| crystal | space group | system | functional | calculated band gap Eg [eV] | measured |
|---|---|---|---|---|---|
| CsI2 | C2/m | +2% equibiaxial strain in (100) | hybrid DFT (HSE06) | 2.36 | - |
| tetragonal SiS2 | I-42d | +1.6% biaxial strain in the (110) plane, other dimensions held | SOGGA11 | 3.34 | - |
| NiRhCaSi2 | I-4m2 | uniaxial strain ε = +1.2% along [110] | HSEsol | 0.00 | - |
| chalcopyrite copper indium disulfide | - | - | TASK | 0.92 | band gap = 1.53 eV (chalcopyrite, 300 K) |
| L12 Ru3Nb | - | uniaxial strain ε = +2% along [001] | DFT (r2SCAN) | 0.00 | unstrained Ru3Nb (phase not stated): band gap = 0 eV (a metal, no gap) |
| Ge2Si | P-3m1 | -0.75% equibiaxial strain in (0001) | hybrid DFT (HSE06) | 0.94 | - |
| Na2InSbBr6 | R3 | - | evGW0@PBEsol | 3.31 | - |
| scandium sesquisulfide (Sc2S3) | R-3 | - | HSE12+SOC | 2.74 | Sc2S3 (Fddd): band gap = 2.53 eV (powder, diffuse reflection spectroscopy) |